First-principles data

Al4N3P in Pm by DFT-PBEsol -> atomic volume 12.5 Å3/atom
CoAu3Cu2Sn6 in C2/m by r²SCAN+rVV10 -> atomic volume 20.0 Å3/atom
BaSiTe3 in P-1 by PET-OMAD-S (machine-learned potential) -> atomic volume 34.9 Å3/atom
Ag2Cu3F8 in C2/m by DFT-PBEsol -> atomic volume 13.5 Å3/atom
TlAt (thallium astatide) in Fm-3m by DFT-HSE06 -> atomic volume 46.8 Å3/atom
SrAg4 in I4/mmm by PET-OMAD-S (machine-learned potential) -> atomic volume 22.2 Å3/atom
ordered Cu5Hg2Al0.5Ga0.5 in Cmmm by LDA+SOC -> atomic volume 13.3 Å3/atom
Sc2AuGa3 in P3m1 by PET-OMAD-S (machine-learned potential) -> atomic volume 17.8 Å3/atom
CoNi2Pt2 in C2 by EAM (force field) -> atomic volume 12.3 Å3/atom
K2HgCl4 in C2/m by PET-OMAD-S (machine-learned potential) -> atomic volume 28.5 Å3/atom [expt.: K2HgCl4 (Pnma): volume = 30.60 Å³/atom (diffraction)]
Ta7Ni6 in R-3m by DFT-PBEsol -> atomic volume 14.0 Å3/atom
InGa4AlAs3N3 in P1 by PET-MAD-S 1.6 (machine-learned potential) -> atomic volume 16.8 Å3/atom
Ca5Mg3C16 in Fmmm by PET-OMAD-S (machine-learned potential) -> atomic volume 15.3 Å3/atom
YMoO3 in Pnma by PET-OMat-S (machine-learned potential) (remark: not the ground state) -> atomic volume 12.8 Å3/atom
Ba4Zn6TlGaSn8 in I-42m by DFT-PBEsol -> atomic volume 25.7 Å3/atom
NiGe4 in P4/nbm by SevenNet-0 (machine-learned potential) -> atomic volume 17.5 Å3/atom
NbCrB2 in Pm by DFT-PBEsol -> atomic volume 9.7 Å3/atom
CaCu4As2 in P42/mnm by PET-OMat-S (machine-learned potential) -> atomic volume 15.8 Å3/atom
ordered ZnS0.25Se0.5Te0.25 in Amm2 by DFT-r2SCAN -> atomic volume 23.2 Å3/atom
VTaO4 in P21/c by DFT-PBEsol -> atomic volume 10.9 Å3/atom
Mo3Pd2N in P4132 by PET-MAD-S 1.6 (machine-learned potential) -> atomic volume 13.2 Å3/atom [expt.: volume = 13.20 Å³/atom (diffraction)]
YLu3Cu4C4 in I-42m by DFT-r2SCAN -> atomic volume 15.0 Å3/atom
ScIn2Se4 in R-3m by rev-vdW-DF2 -> atomic volume 27.8 Å3/atom
VSiTe in P4/nmm by r²SCAN+D3(BJ) -> atomic volume 18.8 Å3/atom